First-principles data

Crystal; Space group; lab value; Theory; Result
alpha-As₂Te₃; C2/m; bulk modulus 24 GPa (powder, high-pressure X-ray diffraction); AM05; bulk elastic modulus 20 GPa
B2 ZrCo; Pm3̄m; a = 3.181 Å (diffraction); DFT-PBEsol; lattice parameter along the a axis 3.140 Å
RbInS₂ (rubidium indium sulfide); C2/c; a = 11.065, b = 11.064, c = 15.58 Å (single crystal, 153 K, single-crystal X-ray diffraction, on the paper's own axes); DFT-PBE; "lattice parameter along the a axis 11.315 Å; cell length b 11.315 Å"
Cr₂GaC (chromium gallium carbide); P6₃/mmc; -; AM05; "elastic stiffness c33 377 GPa; elastic stiffness c44 149 GPa; elastic stiffness c66 135 GPa"